Calculated properties

triclinic TiMo₃Se₃Te₅ (P1)
functional: DFT-HSE06
remark: doubtful: the average over energy may be far from the value at the Fermi level itself, and can even change the other way
density of states within about 0.4 eV of the Fermi level: 0.300 states/eV per atom

trigonal HgZn₃S₄ (112̄0) surface (P3m1), 9.6 Å thick film
functional: DFT-HSE06
mean distance to the nearest neighbour: 2.327 Å
distance between the film's outermost nuclei: 8.719 Å
shortest distance between two atoms: 2.246 Å

rhombohedral Mg₄Pd₃Au (R3̄m), neutral point defect Pd_Au, 32-atom supercell
functional: DFT-HSE06
density of states within about 0.4 eV of the Fermi level: 0.297 states/eV per atom

orthorhombic ruthenium diboride (Pmmn), point defect Nb_Ru, site fraction 1/8
functional: r2SCAN-L
density of states within about 0.4 eV of the Fermi level: 0.219 states/eV per atom

epsilon-InSe (P-6m2), Re substituting for Se (site 1 of 2), 1 in 16
functional: HSE12
calculated widest gap near the Fermi level: 0.873 eV
calculated gap between filled and empty levels: 0.873 eV
net spin moment of the cell: 3 μB
largest spin moment on one atom: 2.631 μB
measured: undoped InSe (P-6m2): band gap 1.31 eV (4 K, near-band-edge photoluminescence peak)

cubic LiNbIrAl (F4̄3m)
functional: HISS
calculated band gap: 0.96 eV

trigonal Y₂H₂BrI₃ (P3m1), neutral point defect V_I (site 1 of 3), 32-atom cell, chemical potentials of the pure elements
functional: r2SCAN+D3(BJ)
defect formation energy: 3.49 eV

AlB2-type yttrium diboride, point defect Sr_Y, site fraction 1/8
functional: DFT-PBEsol
density of states within about 0.4 eV of the Fermi level: 0.387 states/eV per atom

eulytite (bismuth orthosilicate), point defect Zr_Bi, site fraction 1/8
functional: DFT-HSE06
remark: doubtful: it includes the strain energy of another functional's geometry
substitution energy: -3.57 eV

orthorhombic La₂Au₄Ag₃ (Fmmm)
functional: MACE-MPA-0 (machine-learned potential)
bulk modulus: 74 GPa

hexagonal RuNi₂Cu (P6̄m2)
functional: DFT-PBEsol
lowest optical phonon at the zone centre (negative if imaginary): 99.50 cm⁻¹

AgBS2, (001) film, about 9 Å thick (on the ordered crystal's own axes)
functional: HSE12
electron affinity: 3.75 eV

orthorhombic Ca₂AuGa (010) surface (Amm2), 6.1 Å thick film
functional: DFT-r2SCAN
mean distance to the nearest neighbour: 2.844 Å
distance between the film's outermost nuclei: 4.172 Å
shortest distance between two atoms: 2.584 Å

Sc5Fe (P-1)
functional: PET-OMat-S (machine-learned potential)
shear modulus (Hill average): 28.81 GPa
Young's modulus (Hill average): 73.77 GPa
Poisson's ratio (Hill average): 0.280
longitudinal speed of sound in a polycrystal: 5.130 km/s
transverse speed of sound in a polycrystal: 2.835 km/s
elastic Debye temperature: 337.4 K

monoclinic SrSb₂ (110) surface (P2₁/m), 12.7 Å thick film
functional: r2SCAN+SOC
work function: 4.20 eV

orthorhombic MgZn₂S₃ (010) surface (Imm2), 5.8 Å thick film
functional: sX-LDA
electron affinity: 3.67 eV